Computed values

crystal	space group	method	average volume per atom [Å3/atom]	measured
LiYFe2Zr2N6	Cm	r2SCAN	12.6	-
NH4FeMo2O8	Pnma	r2SCAN+U	11.5	volume 11.49 Å³/atom (293 K, diffraction)
SrCaMoO5	I4/mmm	r2SCAN	14.6	-
Ba5CuC2O2	Pm	r2SCAN+rVV10	28.6	-